KAgCdS2 in P2/c | OFR2 | computed direct band gap 2.440 eV [measured: KAgCdS2 (alloy, P-3m1): band gap 1.92 eV (diffuse reflectance)]